## NbZrB4 (P6/mmm, No. 191), in the unit cell of TiNbB4
GGA-PBEsol results
bulk modulus K: 389 GPa

## NbYO4 (I-4m2, No. 119), under an applied pressure of 4 GPa
GGA-PBEsol results
volume change: -2.338 %

## Ge3SiO8 (P2/m), +2.4% biaxial strain in the (010) plane, other dimensions held
PBE+D3(BJ) results
electron effective mass: 0.26 m_e

## Al4GaP4As (R3m, No. 160)
WC results
cell volume per atom: 21.2 A^3/atom

## Ga2BiLaO6 (P4/mmm, No. 123)
GGA-PBE results
remark: doubtful
electron effective mass: 0.43 m_e

## ordered CdS0.5Se0.5 (Cm, No. 8), biaxial ε_∥ = -0.5%, (100) plane
GGA-PBE results
longest Se bond length in the first coordination shell: 2.669 Å
out-of-plane strain normal to (100): 0.571 %

## CrF3 (R-3c, No. 167)
GGA-PBE results
max. atomic spin moment m_s: 2.708 μ_B
observed: ordered moment = 3 μB (rhombohedral VF3 type, for Cr, neutron diffraction)

## ordered K0.5Rb0.5Au (Fm-3m, No. 225), biaxial ε_∥ = -1.6%, (001) plane
GGA-PBE results
total energy per atom referenced to zero strain: 1.517 meV atom⁻¹
average in-plane normal stress (+ tensile, − compressive): -0.384 GPa

## NiPdCo2Ge4 (Pm, No. 6)
PET-OMat-S (machine-learned potential) results
remark: without LO-TO splitting
highest Γ-point phonon frequency: 286 cm-1

## A15 Nb3Pt (Pm-3n), +1.5% biaxial strain in the (111) plane
r²SCAN results
cell volume per atom: 17.5 A^3/atom
observed: unstrained Nb3Pt (Pm-3n): volume = 17.16 Å³/atom (diffraction)

## ordered GeS0.5Se0.5 (Pmn21, No. 31)
rev-vdW-DF2 results
formation enthalpy: -0.32 eV/atom

## Sr2AlNbO6 (P4/mmm), +1.5% uniaxial strain along [100], other dimensions held
GGA-PBE results
electron effective mass: 0.41 m_e

## HfSeTe (C2/m, No. 12)
r2SCAN+rVV10 results
theoretical band gap: 0.00 eV

## L12 ScPt3 (Pm-3m)
GGA-PBEsol results
N(E) within ~0.2 eV of E_F: 0.660 states/eV per atom
average v_F: 3.980 10⁵ m/s
Hill-averaged shear modulus G_H: 108.9 GPa
Young's modulus E in the Hill approximation: 282.1 GPa
elastic modulus C11: 335.5 GPa
elastic modulus C12: 175.9 GPa

## CuCr2Se4 (Fd-3m)
GGA-PBEsol results
formation enthalpy: -0.45 eV/atom

## HfTiBa2O6 (Fm-3m, No. 225)
GGA-PBE results
cell volume per atom: 13.9 A^3/atom